According to HSE06 hybrid DFT, In6AlN6Sb in R3m has a formation energy of -0.03 eV/atom.
According to DFT (PBEsol), vanadium oxide (VO) in P4/nmm, No. 129 (+1.5% shear strain between [100] and [001]) has a mean distance to the nearest neighbour of 2.034 Å, a shortest distance from O to its first shell of neighbours of 2.034 Å and a longest distance from O to its first shell of neighbours of 2.118 Å.
According to DFT (PBEsol), niobium molybdenum chromium oxide (NbMo2CrO6) in R3, No. 146 (remark: doubtful; without LO-TO splitting) has a highest zone-center phonon frequency of 659 cm-1.
According to r2SCAN meta-GGA, wurtzite BeTe (remark: without LO-TO splitting) has a highest zone-center phonon frequency of 502 cm-1. Measurements on BeTe (F-43m) find a highest zone-centre phonon of 461 cm⁻¹ (film, Raman scattering).
According to DFT-LDA, ε-Bi2O3 in Pccn, No. 56 (+1.5% biaxial strain in the (100) plane) has a volume of 17.3 Å³/atom. Experimentally, unstrained Bi2O3 (Pccn) has a volume of 17.62 Å³/atom (293 K, diffraction).
At the DFT (PBEsol) level, scandium aluminum nitride (Sc2AlN3) in Cmcm, No. 63 (remark: without LO-TO splitting) shows a highest zone-center phonon frequency of 653 cm-1.
At the HISS level, tantalum niobium vanadium oxide (TaNbV2O10) in Amm2, No. 38 shows a calculated band gap of 3.73 eV.
At the r2SCAN meta-GGA level, the Re-Co-Al compound Re2CoAl3 in P4/mmm, No. 123 shows a lowest optical phonon at the zone centre (negative if imaginary) of 116.5 cm⁻¹.
According to DFT-LDA, the Nb-Ru-Ni-Sn compound Nb2RuNiSn2 in I-42d, No. 122 (remark: doubtful: it includes the strain energy of another functional's geometry) has a formation energy of -0.30 eV/atom.
According to DFT (PBEsol), KNaHOCl in Pm, No. 6 has a mean electronic relative permittivity of 2.471 and a long-wavelength refractive index (mean over directions) of 1.572.
According to r2SCAN meta-GGA, rubidium potassium scandium chloride (RbK2ScCl6) in R-3, No. 148 has a static dielectric constant of 5.6.
At the DFT (PBEsol) level, barium palladium oxide (BaPdO3) in C2/m, No. 12 shows a transverse speed of sound in a polycrystal of 2.155 km/s and an elastic Debye temperature of 294.5 K.
According to DFT (PBEsol), Cu3Au-type TiIr3 has a lowest optical phonon at the zone centre (negative if imaginary) of 133.7 cm⁻¹.
According to mBEEF, Ga3PSb2 in P3m1, No. 156 (remark: doubtful: the cell may not be fully relaxed) has a volume of 25.8 Å³/atom.
At the DFT (PBEsol) level, AgCu2PSe4 in I-42m, No. 121 shows a lowest optical phonon at the zone centre (negative if imaginary) of 16.92 cm⁻¹.
At the PET-MAD-S 1.6 (machine-learned potential) level, In6BiSb2Te2Se in C2/m, No. 12 (remark: doubtful: the cell and its end members may not have kept one structure) shows an energy of mixing from In6Sb3Te2Se and In6Bi3Te2Se in the C2/m structure of -0.414 meV/atom.
According to r2SCAN+SOC, titanium carbide (Ti3C2) in R-3c, No. 167 has a volume of 11.9 Å³/atom.
At the DFT (PBEsol) level, Sr2Sc2O5 in C2/m (at 2.5 GPa) shows a volume of 13.5 Å³/atom.
At the DD-r2SCANH level, Al2Se2Te in I41md, No. 109 (at 4 GPa) shows a calculated band gap of 3.53 eV.
At the PET-MAD-S 1.6 (machine-learned potential) level, the Mg-Zr-In compound MgZrIn6 in P4/mmm, No. 123 shows an elastic constant C44 of 19.79 GPa, a Poisson's ratio (Hill average) of 0.337, a longitudinal speed of sound in a polycrystal of 3.333 km/s, a transverse speed of sound in a polycrystal of 1.651 km/s and an elastic Debye temperature of 194.3 K.
At the r2SCAN meta-GGA level, InAl2BN4 in P-42m, No. 111 (+1.2% uniaxial strain along [001]) shows a lowest optical phonon at the zone centre (negative if imaginary) of 213.7 cm⁻¹, a mean lattice thermal conductivity at 300 K of 40.58 W/(m K), a lattice thermal conductivity across the c axis at 300 K of 42.77 W/(m K), a lattice thermal conductivity along the c axis at 300 K of 36.21 W/(m K) and a mean lattice thermal conductivity at 300 K with a single isotope of each element of 40.90 W/(m K).
According to WC, the Pd-Co-Au compound Pd2CoAu in P4/mmm, No. 123 has a net magnetic moment of 0.64 μB/atom.
According to DFT (PBEsol), cubic CsCdCl3 (+1.5% biaxial strain in the (001) plane) has a lowest optical phonon at the zone centre (negative if imaginary) of 46.74 cm⁻¹.
According to PET-OMat-S (machine-learned potential), SiO2 in P6322, No. 182 (+2.25% shear strain between [11-20] and [1-100]) has an energy relative to the unstrained cell of 0.617 meV/atom and a shear stress of 0.718 GPa.